{"formula": "6H-Ba₄Ta₂O₉", "sg": "P6₃/m", "case": "external pressure of 4 GPa", "experiment": "Ba4Ta2O9 (P63/m) at ambient pressure: volume = 17.83 Å³/atom (diffraction)", "xc": "PBEsol", "volume per atom [Å3/atom]": 16.6}
{"formula": "ordered Ba₀.₅Sr₀.₅CdZnN₂", "sg": "Amm2", "xc": "PET-MAD-S 1.6 (machine-learned potential)", "Hill-averaged shear modulus GH [GPa]": 23.83, "E_VRH [GPa]": 64.60, "Poisson's ratio from the Hill-averaged bulk and shear moduli": 0.355, "longitudinal sound speed in the polycrystalline material [km s⁻¹]": 4.218, "transverse acoustic velocity vT in polycrystalline form [km s⁻¹]": 1.997, "elastic-constant Debye temperature TD [K]": 256.8}
{"formula": "Hf₂MnRu₃", "sg": "R3̄m", "xc": "PET-OMat-S (machine-learned potential)", "Hill-averaged shear modulus GH [GPa]": 57.79, "E_VRH [GPa]": 157.6, "c11 [GPa]": 284.2, "c12 [GPa]": 171.3, "c13 [GPa]": 134.2, "c33 [GPa]": 288.4}
{"formula": "nickel monoaluminide", "sg": "R3̄m", "experiment": "NiAl (Pm-3m): bulk modulus = 166 GPa", "xc": "EAM (force field)", "bulk modulus [GPa]": 150}
{"formula": "Au₅Ag₄Sn", "sg": "P3m1", "xc": "optB88-vdW", "DOS within ~0.2 eV of EF [states/eV per atom]": 0.281}
{"formula": "FePd₄Ni₄", "sg": "I4/mmm", "xc": "r2SCAN", "DOS within ~0.2 eV of EF [states/eV per atom]": 0.777, "spin polarization around the Fermi energy [%]": -67.31, "largest on-site spin moment [Bohr magnetons]": 3.352}
{"formula": "VFePd₄", "sg": "Cmmm", "xc": "MACE-MPA-0 (machine-learned potential)", "ΔHf [eV per atom]": -0.21}
{"formula": "Ba₂ZrTaO₆", "sg": "Fm3̄m", "xc": "HSE06", "DOS within ~0.2 eV of EF [states/eV per atom]": 0.180, "Hill-averaged shear modulus GH [GPa]": 94.02, "E_VRH [GPa]": 240.0, "c11 [GPa]": 345.4, "c12 [GPa]": 95.68, "c44 [GPa]": 77.67}
{"formula": "CoAg₂", "sg": "I4/mmm", "xc": "MACE-MPA-0 (machine-learned potential)", "lowest Γ-point phonon frequency excluding acoustic modes (imaginary reported as negative) [cm⁻¹]": 83.43}
{"formula": "ZnSeO4", "sg": "I41/a", "case": "+0.75% uniaxial strain along [100]", "xc": "rev-vdW-DF2", "theoretical lowest direct band-gap energy E_dir [eV]": 2.291}
{"formula": "Mn2Rh3Ge", "sg": "P-3m1", "case": "at 6 GPa", "xc": "r2SCAN", "bulk modulus [GPa]": 226}
{"formula": "Nb₂Co₈NiTa", "sg": "P3m1", "xc": "SevenNet-0 (machine-learned potential)", "volume per atom [Å3/atom]": 12.3}
{"formula": "Hf₂NbAl", "sg": "Cmcm", "case": "ε_[001] = -1%, uniaxial", "xc": "r2SCAN", "DOS within ~0.2 eV of EF [states/eV per atom]": 0.759, "strain energy [meV/atom]": 1.090, "uniaxial stress (tension positive) [GPa]": -1.683}
{"formula": "Sr4SeTe3", "sg": "Cmmm", "xc": "BLYP+D3", "harmonic average of the effective mass of holes over crystal directions [m_0]": 0.374}
{"formula": "La₂Cd₂Ge", "sg": "Cmcm", "case": "ε_[100] = -1.5%, uniaxial", "xc": "MACE-MPA-0 (machine-learned potential)", "volume per atom [Å3/atom]": 28.4}
{"formula": "ordered Hg₀.₂Zn₀.₈S₀.₂Se₀.₈", "sg": "I4̄m2", "xc": "GAM", "volume per atom [Å3/atom]": 25.4}